Simulation summary

RaFAt (P4/nmm, No. 129) / HSE06 hybrid DFT / lattice parameter a: 4.820 Å / lattice parameter c: 8.627 Å / D_calc: 7.540 g/cc / average nearest-neighbor distance: 3.108 Å / closest atom–atom distance: 2.781 Å
trirutile Ta2VO6, ruthenium-for-vanadium substitution, 1/4 substitution / r2SCAN meta-GGA (remark: not the ground state) / lattice parameter a: 4.793 Å / lattice parameter c: 9.035 Å / average distance from the dopant site to its 6 nearest neighbors: 2.103 Å / relative change in volume per atom: 0.052 %
Pb4SnS2Se3 (R3m, No. 160), phosphorus-for-selenium substitution (site 3 of 3), 1/12 substitution / r2SCAN meta-GGA / lattice parameter a: 4.269 Å / lattice parameter c: 52.41 Å / average distance from the dopant site to its 6 nearest neighbors: 2.897 Å / relative change in volume per atom: -1.095 %
CaAgAsO4 (I-4) / r2SCAN meta-GGA / lattice parameter a: 5.648 Å / lattice parameter c: 7.820 Å
ScHfGa6 (P4/mmm, No. 123) / r2SCAN meta-GGA / lattice parameter a: 4.069 Å / lattice parameter c: 8.121 Å
cubic Li2S / DFT (PBEsol) / lattice parameter a: 5.655 Å / D_calc: 1.687 g/cc / average nearest-neighbor distance: 2.449 Å / mean separation ⟨d⟩ between sulfur and its 8 closest neighbors: 2.449 Å; vs measured: a = 5.71 Å (fluorite, X-ray diffraction), density = 1.66 g/cm³ (given as specific gravity)
La2CuGa4Al3 (C222), Ni substituting for Al (5-fold site), 1 in 9 / r2SCAN meta-GGA / lattice parameter a: 6.120 Å / b-axis lattice constant: 6.092 Å / lattice parameter c: 10.52 Å / average distance from the dopant site to its 5 nearest neighbors: 2.376 Å / relative change in volume per atom: -1.465 %
U2Ru2Sn (P4/mbm), Bi substituting for Sn, 1 in 6 / r2SCAN meta-GGA / lattice parameter a: 7.551 Å / lattice parameter c: 3.461 Å / average distance from the dopant site to its 4 nearest neighbors: 2.985 Å / relative change in volume per atom: 0.494 %
h-WO3 (P6/mmm, No. 191) / r2SCAN meta-GGA / lattice parameter a: 7.382 Å / lattice parameter c: 3.797 Å; vs measured: a = 7.298, c = 3.899 Å (powder, diffraction)
Bi2Te2Se (P21/m) / HSE06 hybrid DFT / lattice parameter a: 6.425 Å / b-axis lattice constant: 4.358 Å / lattice parameter c: 12.24 Å / D_calc: 7.417 g/cc / average nearest-neighbor distance: 2.887 Å / β angle of the conventional unit cell: 100.8 deg; vs measured: Bi2Te2Se (kawazulite, R-3m): density = 8.08 g/cm³ (calculated from X-ray cell)
Mn2NiPd (P4/mmm) / DFT (PBEsol) / lattice parameter a: 2.835 Å / D_calc: 8.649 g/cc / average nearest-neighbor distance: 2.592 Å / mean separation ⟨d⟩ between palladium and its 12 closest neighbors: 2.673 Å / mean separation ⟨d⟩ between nickel and its 12 closest neighbors: 2.673 Å
Sr2Ag5Zn5 (Pmmm, No. 47), zirconium-for-strontium substitution (next to 10 Ag and 8 Zn), 1/4 substitution / r2SCAN meta-GGA / lattice parameter a: 4.486 Å / b-axis lattice constant: 5.382 Å / lattice parameter c: 9.520 Å / average distance from the dopant site to its 18 nearest neighbors: 3.343 Å / relative change in volume per atom: -3.729 %
Cu2ZnGeSe4 (C2, No. 5) / DFT (PBEsol) / lattice parameter a: 7.880 Å / b-axis lattice constant: 11.06 Å / lattice parameter c: 5.573 Å / D_calc: 5.618 g/cc / average nearest-neighbor distance: 2.389 Å / mean separation ⟨d⟩ between germanium and its 4 closest neighbors: 2.422 Å; vs measured: Cu2ZnGeSe4 (tetragonal stannite, I-42m): density = 5.54 g/cm³ (calculated from X-ray cell)
SrZrO3 (Pmc21) / DFT (PBEsol) / lattice parameter a: 4.173 Å / b-axis lattice constant: 5.748 Å / lattice parameter c: 5.748 Å / D_calc: 5.465 g/cc / average nearest-neighbor distance: 2.189 Å / mean separation ⟨d⟩ between zirconium and its 6 closest neighbors: 2.086 Å; vs measured: SrZrO3 (Pnma): density = 5.48 g/cm³
TaVO5 (Pnma, No. 62), ruthenium-for-tantalum substitution, 1/4 substitution / r2SCAN meta-GGA / lattice parameter a: 11.84 Å / b-axis lattice constant: 5.528 Å / lattice parameter c: 6.925 Å / average distance from the dopant site to its 6 nearest neighbors: 1.918 Å / relative change in volume per atom: -2.036 %
Ga9NAs8 (P31m, No. 157) / r2SCAN meta-GGA / lattice parameter a: 6.782 Å / lattice parameter c: 9.583 Å
Ba3Zn2Sn2 (C2/m, No. 12), strontium-for-barium substitution (8-fold site), 1/12 substitution / r2SCAN meta-GGA / lattice parameter a: 12.53 Å / b-axis lattice constant: 5.076 Å / lattice parameter c: 8.258 Å / average distance from the dopant site to its 8 nearest neighbors: 3.477 Å / relative change in volume per atom: -1.010 %
Ir3Co4 (P-1, No. 2) / DFT (PBEsol) / lattice parameter a: 5.105 Å / b-axis lattice constant: 5.791 Å / lattice parameter c: 6.280 Å / D_calc: 16.17 g/cc / average nearest-neighbor distance: 2.524 Å / closest atom–atom distance: 2.515 Å
NaLuPo2 (R-3m, No. 166) / HSE06 hybrid DFT / lattice parameter a: 4.462 Å / lattice parameter c: 23.14 Å / D_calc: 7.692 g/cc / average nearest-neighbor distance: 3.175 Å / closest atom–atom distance: 3.131 Å
Sr2PdNi3As4 (P-4m2, No. 115) / r2SCAN meta-GGA / lattice parameter a: 4.286 Å / lattice parameter c: 9.695 Å
SrCa8Sb6 (R-3, No. 148), tin-for-antimony substitution, 1/12 substitution / DFT (PBEsol) / lattice parameter a: 9.118 Å / lattice parameter c: 20.31 Å / average distance from the dopant site to its 7 nearest neighbors: 3.221 Å / relative change in volume per atom: -1.211 %
YZn12 (Cm, No. 8) / r2SCAN meta-GGA / lattice parameter a: 10.15 Å / b-axis lattice constant: 8.764 Å / lattice parameter c: 10.12 Å
Au3In4Sb2 (Immm, No. 71) / r2SCAN meta-GGA / lattice parameter a: 4.689 Å / b-axis lattice constant: 4.726 Å / lattice parameter c: 20.05 Å / D_calc: 9.669 g/cc / average nearest-neighbor distance: 2.861 Å / closest atom–atom distance: 2.827 Å
Sr4HgSn2 (R-3m, No. 166) / r2SCAN meta-GGA / lattice parameter a: 5.682 Å / lattice parameter c: 27.80 Å